| Compound | Space group | Case | Method | Remark | Theoretical band gap [eV] | experiment |
|---|---|---|---|---|---|---|
| ZrTiZn4Al10 | P-1 | - | r2SCAN+SOC | - | 0.00 | - |
| CoPtCu12 | No. 148 | - | HSE06 | not the ground state | 0.00 | - |
| Ga2AlP2Sb | No. 44 | - | r2SCAN+SOC | - | 1.02 | - |
| TaSe4 | No. 124 | - | PBEsol+SOC | - | 0.00 | - |
| W3MoC4 | - | (100) film, about 7 Å thick ({11-20} on the underlying hexagonal axes) | HSE06 | - | 0.00 | - |
| AgZnPS4 | No. 82 | (100)-oriented surface, slab thickness = 11.3 Å | r²SCAN | - | 2.81 | bulk AgZnPS4 (Pna21): band gap = 2.76 eV (powder, optical gap) |
| zinc telluride | No. 166 | atomically thin sheet, 3-layer-thick film | r2SCAN+D3(BJ) | - | 1.33 | bulk ZnTe (cubic, F-43m): band gap = 2.25 eV (300 K) |
| PdGeBi | C2/m | (100) surface, 4.4 Å film | HSE06 | - | 0.00 | - |